Computed values

rhombohedral AlGaB2N4 (R3m) (at 3 GPa) was studied in r2SCAN-L, where its volume equals 8 Å^3/atom.
Within PBEsol, monoclinic B2Al2NAsP2 (C2) is found to have a ΔE_f of -0.4 eV per atom.
Within PBEsol, Au3In (Pmmn) (-3% uniaxial strain along [001], other dimensions held) (remark: doubtful) is found to have an energy difference ΔE with respect to the unstrained lattice of 9.531 meV per atom.
Within HSE06, trigonal Zn3HgCd2Se6 (P3m1) is found to have an electron band mass of 0.10 m₀.
trigonal K3BrI2 (P-3m1) was studied in r2SCAN, where its min. optical phonon freq. at Γ (imag. as negative) equals 44.90 cm-1.
tetragonal CaSrSb (I4/mmm) (at 2 GPa) was studied in vdW-DF-C09, where its min. optical phonon freq. at Γ (imag. as negative) equals 63.65 cm-1.
trigonal Al6P2AsSb3 (P3m1) (+3% biaxial strain in the (11-20) plane, other dimensions held) was studied in HISS, where its computed minimum direct band gap equals 1.116 eV, its energy difference ΔE with respect to the unstrained lattice equals 23.36 meV per atom and its ⟨σ_∥⟩ (tension positive) equals 4.718 GPa.
Within PBEsol, orthorhombic GaN (Cmc2_1) is found to have a c44 of 91.77 GPa, a Poisson's ratio (Voigt–Reuss–Hill average) of 0.260, a polycrystalline P-wave velocity of 7.369 km s⁻¹, a transverse sound velocity v_t of the polycrystalline aggregate of 4.200 km s⁻¹ and a Debye characteristic temperature from elastic data of 618.2 K. In experiments on GaN (P63mc), the longitudinal speed of sound is 7.8 km/s (from the single-crystal elastic constants), the transverse speed of sound is 4.444 km/s (single crystal, average of measured single-crystal elastic constants) and the Debye temperature is 600 K (298 K). In experiments on GaN (wurtzite, P63mc), the Poisson's ratio is 0.23.